Calculated properties

PET-OMAD-S (machine-learned potential) gives rhombohedral Bi (No. 166) an elastic stiffness c44 of 16.78 GPa, a Voigt-Reuss-Hill Poisson ratio ν_VRH of 0.316, a polycrystalline longitudinal sound velocity of 2.300 km/s, a polycrystalline transverse sound velocity of 1.193 km/s and a Debye temperature from elastic constants of 122.2 K. As measured, it has a C44 of 11.51 GPa (290 K, ultrasonic pulse echo overlap), a Poisson's ratio of 0.3336 (polycrystal, 298 K), a longitudinal speed of sound of 2.18 km/s (plate (bulk) velocity), a transverse speed of sound of 1140 m/s (α-As type) and a Debye temperature of 120 K (rhombohedral, calorimetric).